HISS run on BaLa2O2 in I4/mmm finished: second-order elastic constant C33 = 46.95 GPa, second-order elastic constant C44 = 2.50 GPa, ν_VRH = 0.323
DFT-PBEsol run on LaRuIrP2 in I-4m2 finished: second-order elastic constant C33 = 132.9 GPa, second-order elastic constant C44 = 23.78 GPa, orientationally averaged unscreened plasma frequency = 3.852 eV, intraband plasma frequency ωp (E ∥ ab) = 3.632 eV, unscreened plasma frequency along c = 4.258 eV, mean ρ0 × λ over crystal directions = 17.48 10⁻¹⁶ Ω m²
DFT-PBEsol run on CsAgS in P4/nmm finished: second-order elastic constant C33 = 27.28 GPa, second-order elastic constant C44 = 12.73 GPa, ν_VRH = 0.265, longitudinal sound velocity vl (polycrystalline) = 2.708 km s⁻¹, transverse sound velocity vt of the polycrystalline aggregate = 1.530 km s⁻¹, Debye temperature from elastic constants = 169.9 K
DFT-PBEsol run on HfTiCN in P-6m2 finished: second-order elastic constant C33 = 534.2 GPa, second-order elastic constant C44 = 63.84 GPa, ν_VRH = 0.300, longitudinal sound velocity vl (polycrystalline) = 6.555 km s⁻¹, transverse sound velocity vt of the polycrystalline aggregate = 3.502 km s⁻¹, Debye temperature from elastic constants = 527.4 K; vs measured: HfTiCN (alloy, Fm-3m): Poisson's ratio = 0.21 (sound velocity)